Calculated properties

r²SCAN run on Br2Cs2I4Th in C2/m finished: V/N = 46.5 Å³ per atom
Stillinger-Weber (force field) run on CdHgS2 in R3m, 3 GPa (remark: without LO-TO splitting) finished: top zone-centre optical mode = 390 cm-1
SevenNet-l3i5 (machine-learned potential) run on Zr5MoN6 in P-6m2 finished: lowest zone-center optical phonon frequency (negative if imaginary) = 73.08 cm-1
HSE run on IrP2Y in I-4m2, cell parameters taken from YNiP2 finished: lowest zone-center optical phonon frequency (negative if imaginary) = 137.7 cm-1
HSE run on CuGe2PdSr in I-4m2, 8 GPa finished: electronic density of states near the Fermi level (within about 0.2 eV) = 0.334 states/eV per atom
PET-MAD-S 1.6 (machine-learned potential) run on BiCl6InK2 in R3, shear strain of +1.12% between the [11-20] and [0001] directions finished: ΔE vs. the undeformed cell = 0.132 meV per atom, shearing stress = 0.100 GPa
HSE run on tungsten trioxide in P4/nmm, (100) plane strained biaxially by -1.2% finished: calculated bandgap = 1.76 eV; vs experiment: unstrained WO3 (monoclinic): band gap 2.6 eV (approximate value)
HSE12s run on AlB2-type ScZn2 finished: V/N = 17.9 Å³ per atom
PET-OMAD-S (machine-learned potential) run on AlGaIn2N4 in I-4 finished: C44 = 102.1 GPa, ν_VRH = 0.311, empirical-model Hv = 10.35 GPa, isotropic aggregate VP = 6.400 km/s, vt (polycrystal) = 3.351 km/s, elastic Debye temperature θD = 474.5 K
PET-OMat-S (machine-learned potential) run on delta-Al3Ni2 finished: V/N = 13.8 Å³ per atom
HSE run on CdHg2STe3Zn in Amm2 finished: calculated bandgap = 0.32 eV
HISS+SOC run on Si4TiVZr2 in Pm finished: calculated bandgap = 0.00 eV
PET-OMat-S (machine-learned potential) run on Mo4CuPt3 in Amm2 finished: B0 = 246 GPa
DD-RSH-CAM run on MgO4S4Zn7 in Cm finished: calculated bandgap = 3.15 eV
HSE06+D3(BJ) run on 1T-HfSe2 in P-3m1, at 1.5 GPa finished: V/N = 22.7 Å³ per atom
SCAN+rVV10 run on CuMg2Pt in I4/mmm, cell parameters taken from Mg2PtPd finished: electronic density of states near the Fermi level (within about 0.2 eV) = 0.319 states/eV per atom, mean Fermi velocity ⟨vF⟩ = 9.684 10⁵ m/s
AM05 run on cubic aluminum nitride in F-43m, shear strain of +1.12% between the [110] and [001] directions finished: ΔE vs. the undeformed cell = 0.750 meV per atom, shearing stress = 2.019 GPa
SevenNet-l3i5 (machine-learned potential) run on MnNi4Pt in Cmmm finished: modulus of rigidity (Hill average) = 74.64 GPa, VRH Young's modulus = 195.2 GPa, ν_VRH = 0.308, isotropic aggregate VP = 4.902 km/s, vt (polycrystal) = 2.583 km/s, elastic Debye temperature θD = 375.6 K
MACE-MPA-0 (machine-learned potential) run on Al2NbO8Ta in Imm2 finished: modulus of rigidity (Hill average) = 105.3 GPa, VRH Young's modulus = 268.8 GPa, Γ-point frequency of the computational cell's topmost phonon branch = 826.7 cm-1, mixing energy relative to AlNbO4 and AlTaO4 in the I41md structure = -1.287 meV per atom, ν_VRH = 0.276, isotropic aggregate VP = 7.587 km/s
GGA-PBEsol run on Ca2GaO6Pt in R-3, 12 GPa (remark: without LO-TO splitting) finished: top zone-centre optical mode = 793 cm-1
HSE06+D3 run on Ca2Ga2S5 in P-3m1 finished: calculated minimum direct band gap = 1.773 eV
HSE12 run on BN in P-6m2 finished: calculated bandgap = 6.07 eV; vs experiment: optical gap 6.04 eV (deep-UV cryogenic micro-photoluminescence of the exciton)
HSE run on CoKSe2 in R3m finished: lowest zone-center optical phonon frequency (negative if imaginary) = 100.8 cm-1
rVV10 run on C5MoW4 in P-6m2 (remark: doubtful: it includes the strain energy of another functional's geometry) finished: E_form = -0.11 eV per atom